Computed values

Task: estimate the PBEsol result for ThOSe [P4/nmm].
Answer: mean atomic volume 18.6 Å³ per atom
When it is measured, the volume is 18.88 Å³/atom (100 K, diffraction).

Task: estimate the vdW-DF3-opt2 result for NaYTe₄O₁₀ [P4₂/nbc, No. 133].
Answer: mean atomic volume 16.8 Å³ per atom
Measurements on it find a volume of 16.82 Å³/atom (298 K, diffraction).

Q: What does HSE06 give for RbCu₂VS₄ [Ama2, No. 40]?
A: The mean atomic volume is 23.8 Å³ per atom.
Measurements on it find a volume of 22.71 Å³/atom (293 K, diffraction).

Task: estimate the optB88-vdW result for tetragonal CeC2 [I4/mmm].
Answer: mean atomic volume 15.1 Å³ per atom
In experiments on it, the volume is 16.21 Å³/atom (diffraction).

Q: What does BLYP give for Nb2SnC MAX phase [P63/mmc]?
A: The mean atomic volume is 16.8 Å³ per atom.

Q: What does AM05 give for Cs2Hg3I8 [Cm] (remark: it relaxed far from the starting structure)?
A: The mean atomic volume is 53.0 Å³ per atom.
When it is measured, the volume is 45.23 Å³/atom (294 K, diffraction).

Q: What does PET-OMATPES (a learned potential that was trained on r²SCAN), at its own relaxed structure and not DFT's give for monoclinic CrS (remark: in space group P6_3/mmc)?
A: The mean atomic volume is 16.7 Å³ per atom.
Experimentally, CrS (P63/mmc) has a volume of 14.81 Å³/atom (diffraction).

Task: estimate the r²SCAN, at 300 K with vibrations result for rhombohedral perovskite PrAlO₃.
Answer: mean atomic volume 10.9 Å³ per atom
In the lab, it shows a volume of 10.78 Å³/atom (diffraction).